DFT-PBEsol predicts that Na3As-type Na3Sb has a Hill-averaged shear modulus GH of 12.87 GPa, an aggregate Young's modulus Y (VRH) of 31.96 GPa, an elastic stiffness coefficient c11 of 43.86 GPa, an elastic stiffness coefficient c12 of 15.49 GPa and an elastic stiffness coefficient c13 of 4.67 GPa.

GW (G0W0 from PBE) predicts that trigonal AlAs3In2 in No. 156 has a calculated Eg (direct) of 0.810 eV.

PET-MAD-S 1.6 (machine-learned potential) predicts that rock-salt SrS in Fm-3m (+1.2% biaxial strain in the (001) plane) has an atomic volume of 28.2 Å³ per atom. In the lab, unstrained SrS (Fm-3m) shows a volume of 27.26 Å³/atom (diffraction).

DFT-PBEsol gives tetragonal ordered Ge0.125Si0.875 in No. 115 an atomic volume of 20.4 Å³ per atom.

PET-OMAD-S (machine-learned potential) gives wurtzite CdSe in No. 186 an atomic volume of 28.2 Å³ per atom. In the lab, it shows a volume of 28.05 Å³/atom (diffraction).

rev-vdW-DF2 gives ZrTiC in R3m a formation enthalpy of -0.67 eV per atom.

revPBE gives cubic CMgNi3 in No. 221 (-1.2% biaxial strain parallel to (001)) an atomic volume of 11.2 Å³ per atom.

WC predicts that c-BN ((110) plane strained biaxially by -3%, remaining dimensions unchanged) has a harmonic mean of the directional hole effective masses of 0.524 m_e, a strain energy Es of 37.69 meV/atom and a mean biaxial stress (tension positive) of -35.95 GPa.

DFT-PBEsol predicts that rock-salt NaCl in Fm-3m (remark: without LO-TO splitting) has an ω_max(Γ) of 167 1/cm. When NaCl (Fm-3m) is measured, the highest zone-centre phonon is 164 cm⁻¹ (film, far-infrared transmission).

HSEsol predicts that Mg2SiS4 in Fd-3m has a calculated Eg (direct) of 2.193 eV.

DFT-r2SCAN gives AlB2-type B2Zr in No. 191 (under 5 GPa) a bulk resistivity × MFP, c direction of 23.79 10⁻¹⁶ Ω m².

DFT-PBEsol gives HfZrTi2N4 in I-4m2 an elastic stiffness coefficient c33 of 595.7 GPa, an elastic stiffness coefficient c44 of 139.2 GPa, a Poisson's ratio (Voigt–Reuss–Hill average) of 0.244, an aggregate compressional wave velocity VP of 7.851 km s⁻¹, a transverse wave speed cT in a polycrystalline solid of 4.567 km s⁻¹ and a θD from the mean sound velocity of 687.9 K.

DFT-HSE06 predicts that CsCl-type CsI in No. 221 has a calculated bandgap energy of 4.91 eV. In the lab, it shows a band gap of 6.1 eV (CsCl type).

DFT-PBEsol gives ZrPtGe in F-43m a static refractive index n(0) averaged over directions of 4.153 and a linear birefringence (e-ray index minus o-ray index) of 0.000.

DFT-PBEsol predicts that rock-salt ScAs in Fm-3m (+1% biaxial strain in the (001) plane) has a bulk resistivity × MFP, c direction of 38.02 10⁻¹⁶ Ω m², a strain energy Es of 2.807 meV/atom and a mean biaxial stress (tension positive) of 2.225 GPa.

DFT-PBEsol predicts that zinc-blende GaAs in F-43m (at 8 GPa) has a Poisson's ratio (Voigt–Reuss–Hill average) of 0.311, an aggregate compressional wave velocity VP of 5.341 km s⁻¹, a transverse wave speed cT in a polycrystalline solid of 2.798 km s⁻¹ and a θD from the mean sound velocity of 339.4 K. In experiments on GaAs (F-43m) at ambient pressure, the Poisson's ratio is 0.25, the longitudinal speed of sound is 5.15 km/s (acoustic velocity for backward Brillouin scattering) and the transverse speed of sound is 3.35 km/s (300 K). In experiments on GaAs (zincblende, F-43m) at ambient pressure, the Debye temperature is 355 K.